When calcite-type FeBO3 (R-3c) (cell and ions relaxed in r2SCAN+U) is calculated with G0W0 from r2SCAN with spin-orbit coupling, the computed energy gap is 3.26 eV.
We ran HISS on AgTaO3 (R3c) (using the r²SCAN-relaxed structure) and found that its computed energy gap is 4.18 eV.
When BaB6 (Pm-3m) is calculated with LAK, the computed energy gap is 0.32 eV.
In the lab, BaS (Fm-3m) shows a band gap of 3.81 eV (NaCl type, single crystal, 2 K, indirect, X conduction band to Γ valence band). We ran DD-RSH-CAM with spin-orbit coupling on rock salt BaS (Fm-3m) (geometry from r2SCAN plus rVV10 nonlocal correlation) and found that its computed energy gap is 3.84 eV.
In the lab, BiSBr (Pnma) shows a band gap of 1.95 eV (experimental value quoted from Springer Materials). When demicheleite-(Br) (BiSBr) (Pnma) is calculated with r2SCAN0, the computed energy gap is 3.71 eV.
We ran r2SCAN0 on orthorhombic BaH2 and found that its computed energy gap is 4.83 eV.
When BaGe2 (orthorhombic, Pnma) is measured, the band gap is 1.0 eV. When ThSi2-type BaGe2 is calculated with vdW-DF-cx, the computed energy gap is 0.00 eV.
We ran rVV10 on KDP-type NH6AsO4 and found that its computed energy gap is 3.92 eV.
When CaO (Fm-3m) is measured, the band gap is 6.9 eV (rocksalt). We ran CAM-B3LYP on CaO (using the r²SCAN-relaxed structure) and found that its computed energy gap is 8.53 eV.
Measurements on Ba2InSbSe5 (Cmc21) find a band gap of 1.92 eV (powder). We ran HLE17 on Ba2InSbSe5 (Cmc2_1) (geometry from r2SCAN plus rVV10 nonlocal correlation) and found that its computed energy gap is 1.31 eV.
As measured, Pb2VO2(SeO3)2Cl (monoclinic) has a band gap of 2.41 eV. We ran vdW-DF3-opt2 on Pb2VO2(SeO3)2Cl (P21) and found that its computed energy gap is 1.37 eV.
Experimentally, Ag2CrO4 (Pnma) has a band gap of 1.75 eV (powder). We ran PBEsol on orthorhombic Ag2CrO4 and found that its computed energy gap is 1.13 eV.
When RbFeMo2O8 (P-3m1) is calculated with r2SCANh, the computed energy gap is 3.45 eV.
When Bi2WO6 (Pca21) is calculated with r2SCAN+D4, the computed energy gap is 2.53 eV.
Experiment gives NiCr2O4 (Fd-3m) an optical gap of 1.8 eV (spinel, ceramic, 298 K, UV-Vis absorption). When nichromite (NiCr2O4) is calculated with PBE+U, the computed energy gap is 2.49 eV.
Measurements on Dy2O3 (Ia-3) find a band gap of 4.9 eV. When Dy2O3 (Ia-3) is calculated with B3LYP (remark: 4f levels left out), the computed energy gap is 5.78 eV.
Measurements on LiCu3TiS4 (P-43m) find a band gap of 2.23 eV (powder, diffuse reflectance). When LiCu3TiS4 (P-43m) (using the r²SCAN-relaxed structure) is calculated with HSE06, the computed energy gap is 2.58 eV.
Experimentally, Mg2GeSe4 (Pnma) has a band gap of 2.02 eV (orthorhombic, single crystal). We ran B3LYP on olivine-type Mg2GeSe4 and found that its computed energy gap is 2.75 eV.
When CuFeSe2 (P-42m) is calculated with AM05, the computed energy gap is 0.10 eV.
We ran PBE on BeBr2 (Ibam) and found that its computed energy gap is 5.14 eV.
Experiment gives I (Cmce) a band gap of 1.3 eV. We ran r2SCAN0 on orthorhombic I (Cmce) and found that its computed energy gap is 2.89 eV.
When GdScS3 (Pnma) is measured, the band gap is 2.1 eV (optical band gap). We ran mBJ on GdScS3 (Pnma) (using the r²SCAN-relaxed structure) and found that its computed energy gap is 1.38 eV.
We ran LC-ωPBE on KAg2SbS3 (P-1) (using the r²SCAN-relaxed structure) and found that its computed energy gap is 7.21 eV.
Experiment gives ZnSb2O6 (P42/mnm) a band gap of 3.31 eV (single crystal, 295 K, UV-vis absorption edge). We ran r²SCAN on ZnSb2O6 (P4_2/mnm) and found that its computed energy gap is 1.60 eV.
As measured, CuI (F-43m) has a band gap of 3.0 eV. We ran B3LYP on γ-CuI (F-43m) and found that its computed energy gap is 2.74 eV.
In experiments on HgCdSBr (orthorhombic), the band gap is 2.41 eV. When HgCdSBr (Cmmm) is calculated with r2SCAN+D3, the computed energy gap is 0.00 eV.
As measured, Ag8GeS6 (Pna21) has a band gap of 1.39 eV (single crystal, photocurrent quantum yield spectra). We ran LC-ωPBE on argyrodite Ag8GeS6 (using the r²SCAN-relaxed structure) and found that its computed energy gap is 6.38 eV.
Measurements on NdScO3 (Pnma) find an optical gap of 5.52 eV (extrapolated as a direct edge, at an unstated temperature, by spectroscopic ellipsometry, on a film). When NdScO3 (Pnma) (on the r2SCAN structure) is calculated with HSE06 (remark: 4f levels left out), the computed energy gap is 6.15 eV.
Experimentally, SrCu2O2 (I41/amd) has an optical gap of 3.3 eV (tetragonal, direct, approximate). We ran DD-RSH-CAM with spin-orbit coupling on SrCu2O2 (I4_1/amd) (using the r²SCAN-relaxed structure) and found that its computed energy gap is 4.15 eV.
In experiments on Tl2O3 (Ia-3), the band gap is 1.6 eV (avicennite). We ran HSE06 with spin-orbit coupling on Tl2O3 (Ia-3) (on the r2SCAN structure) and found that its computed energy gap is 0.22 eV.
In the lab, Ag8SnSe6 (Pmn21) shows a band gap of 0.8 eV (powder, optical absorption). We ran BEEF-vdW on orthorhombic Ag8SnSe6 and found that its computed energy gap is 0.00 eV.
Experimentally, In(OH)3 (Im-3) has a band gap of 5.17 eV. We ran CAM-B3LYP on In(OH)3 (R-3) (using the r²SCAN-relaxed structure) and found that its computed energy gap is 7.71 eV.